Simulation summary

According to r2SCAN and HSE06, GdF3 in Pnma has a static dielectric constant of 10.8. In experiments on GdF3 (Pnma), the static permittivity is 8.9 (film, 45 nm, capacitance at 10 kHz).
According to DFT-r2SCAN, BaNbVO6 in #143 has a static dielectric constant of 20.4.
According to r2SCAN and HSE06, MgCr2Se4 in #227 has a static dielectric constant of 10.4.
According to DFT-r2SCAN, SrGeOS2 in #19 has a static dielectric constant of 9.3.
At the r2SCAN and r2SCAN+rVV10 level, Sn3Se2S2 in #12 shows a static dielectric constant of 16.6.
At the r2SCAN and r2SCAN+rVV10 level, MoO3-II shows a static dielectric constant of 15.6. As measured, MoO3 (Pnma) has a static permittivity of 35 (298 K).
At the DFT-r2SCAN level, Bi3ScO6 in #148 shows a static dielectric constant of 30.6.
According to DFT-r2SCAN, Ga2Se2S in #9 has a static dielectric constant of 10.0.
According to r2SCAN and r2SCAN+rVV10, ReTe2 in P-1 has a static dielectric constant of 15.7.
At the r2SCAN and r2SCAN+rVV10 level, AgCuZnSiTe4 in #82 shows a static dielectric constant of 12.7.
At the DFT-r2SCAN level, La3WO6Cl3 in #176 shows a static dielectric constant of 17.1.
According to r2SCAN and HSE06, BaGd2PdO5 in #127 has a static dielectric constant of 24.6.
According to r2SCAN+U and HSE06, SrNiPdO4 in #74 has a static dielectric constant of 10.6.
According to DFT-r2SCAN, β-CdUO4 has a static dielectric constant of 14.1.
At the r2SCAN and r2SCAN+rVV10 level, K3P in #194 shows a static dielectric constant of 11.8.
According to r2SCAN+rVV10 and HSE06, MgMnGa4Se8 in P-4 has a static dielectric constant of 8.8.